Crystal; Symmetry; Case; Functional; Remark; Result; measured
NaTl-type LiZn; Fd-3m; -; PBEsol; -; "density of electronic states g(E) within roughly 0.2 eV on either side of the Fermi level 0.306 states/eV per atom; mean magnitude of the group velocity on the Fermi surface 10.13 10⁵ m/s"; -
Cu2CdSnTeS3; Cm; -; PBE+D3; doubtful: it includes the strain energy of another functional's geometry; enthalpy of mixing ΔH_mix from the I-42m end members Cu2CdSnTe4 and Cu2CdSnS4 21.48 meV atom⁻¹; -
MgCd3O4; Amm2; Sb substituting for Mg, 1 in 4; r2SCAN; -; "lattice parameter a 3.657 angstrom; b lattice parameter 8.531 angstrom; lattice constant c 8.240 angstrom; avg. dopant–NN distance (4 neighbors) 2.108 angstrom; change in average atomic volume 1.277 %"; -
lithium thallium telluride (Li3TlTe3); Pm-3m; neutral thallium vacancy (VTl), 28-atom simulation cell; r2SCAN; -; "mean outward displacement of first-shell atoms from the defect site 0.042 angstrom; largest atomic shift in the host crystal 0.043 angstrom"; -
ZnInAlO4; R3m; (11-20) surface, 4.9 Å film; PBEsol; -; conduction band minimum below the vacuum level 4.42 eV; -
hafnium zirconium tin selenide (HfZr3Sn4Se16); -; atomically thin sheet; PBEsol; -; WF 5.88 eV; -
zirconium titanium nitride (Zr2TiN3); P-3m1; -; PBEsol; -; "lattice parameter a 3.146 angstrom; lattice constant c 7.677 angstrom; volumetric mass density 6.872 g cm⁻³; ⟨d_NN⟩ 2.206 angstrom; minimum interatomic distance 2.159 angstrom"; -
Pb2SSe; R-3m; -; HSE06@PBE; -; calculated minimum direct band gap 0.574 eV; PbS0.5Se0.5 (alloy, Fm-3m): band gap = 0.33 eV (300 K)
cesium potassium tin chloride (CsKSn4Cl10); I422; -; PET-OMAD-S (machine-learned potential); doubtful: the cell and its end members may not have kept one structure; enthalpy of mixing ΔH_mix from the I4/mcm end members KSn2Cl5 and CsSn2Cl5 1.599 meV atom⁻¹; -
ThAl2; P6/mmm; (11-20) surface, 6.6 Å film; PBEsol; -; WF 4.12 eV; -
cobalt germanide (Co3Ge2); P-6m2; (11-20) facet, 7.8 Å thick film; PBEsol; -; WF 4.90 eV; -
rutile IrO2(100) slab; -; 6.7 Å thick film; PBEsol; -; "⟨d_NN⟩ 1.947 angstrom; extent of the slab's atomic coordinates along the surface normal 6.489 angstrom; minimum interatomic distance 1.943 angstrom"; -
Bi2Se2IBr; Pmn21; -; LDA; doubtful: it includes the strain energy of another functional's geometry; E_form -0.60 eV atom⁻¹; -
sodium tantalum oxide (NaTaO3); R-3; -; rSCAN; doubtful; hole eff. mass (directional harmonic avg.) 2.330 m₀; -
GeSi2C2Sn; Cm; (010) surface, 6.9 Å film; r2SCAN; -; "⟨d_NN⟩ 1.965 angstrom; extent of the slab's atomic coordinates along the surface normal 6.356 angstrom; minimum interatomic distance 1.779 angstrom"; -
Si2CGe; P3m1; neutral hydrogen interstitial (H_i), 32-atom simulation cell; PBE; -; density of electronic states g(E) within roughly 0.4 eV on either side of the Fermi level 0.147 states/eV per atom; -